Task: estimate the rVV10 result for a neutral W-on-Nb antisite in NbWS4 [P1] (36-atom cell).
Answer: density of electronic states g(E) within roughly 0.4 eV on either side of the Fermi level 0.423 states/eV per atom

Task: estimate the DFT-PBEsol result for a Sb dopant on a Zn site (site 1 of 2) in ordered Cd0.25Zn0.75S [P-4m2] (1 in 12).
Answer: total spin magnetic moment of the cell 0.926 μ_B and maximum site-projected spin moment 0.246 μ_B

In the lab, MgTa2O6 (P42/mnm) shows an optical gap of 4.28 eV (at an unstated temperature, from the absorption edge in transmission, on a single crystal).
Q: What does DFT-HSE06 give for an As dopant on an O site (site 2 of 2) in magnesium ditantalate (MgTa2O6) [P4_2/mnm] (1 in 24)?
A: The computed maximum gap around the Fermi energy is 1.687 eV, the computed energy gap between occupied and unoccupied states is 1.687 eV, the total spin magnetic moment of the cell is 1 μ_B and the maximum site-projected spin moment is 0.425 μ_B.

Q: What does DFT-HSE06 give for Ba2AgO4 [I4/mmm] (remark: doubtful: it includes the strain energy of another functional's geometry)?
A: The ΔEf is -1.45 eV/atom.